CeIr3 (R-3m): calculated and measured properties

Volume. Calculations give 18.07 Å³/atom with PET-OMat-S (machine-learned potential), 18.3 Å³/atom with BEEF-vdW, 18.09 Å³/atom with GGA-PBE, 17.47 Å³/atom with GGA-PBEsol, 17.29 Å³/atom with DFT-LDA, 17.08 Å³/atom with SCAN and 17.79 Å³/atom with r2SCAN meta-GGA. Experiment gives 17.65 Å³/atom (diffraction).

Band gap. Calculations give 0.00 eV with WC, 0.00 eV with SCAN, 0.00 eV with BEEF-vdW, 0.00 eV with PBEsol+SOC, 0.00 eV with GGA-PBEsol, 0.00 eV with DFT-LDA, 0.00 eV with GGA-PBE and 0.00 eV with r2SCAN meta-GGA. Experiment gives 0 eV (a metal, no gap).

Lattice constant c. Calculations give 26.44 Å with r2SCAN meta-GGA and 26.22 Å with GGA-PBEsol. Experiment gives 26.213 Å (rhombohedral PuNi3-type, hexagonal setting, powder X-ray diffraction), 26.219 Å (rhombohedral PuNi3 type, hexagonal setting, diffraction) and 26.22 Å (diffraction).

Lattice constant a. Calculations give 5.263 Å with GGA-PBEsol and 5.296 Å with r2SCAN meta-GGA. In the lab it is 5.295 Å (rhombohedral PuNi3 type, hexagonal setting, diffraction), 5.29 Å (diffraction) and 5.294 Å (rhombohedral PuNi3-type, hexagonal setting, powder X-ray diffraction).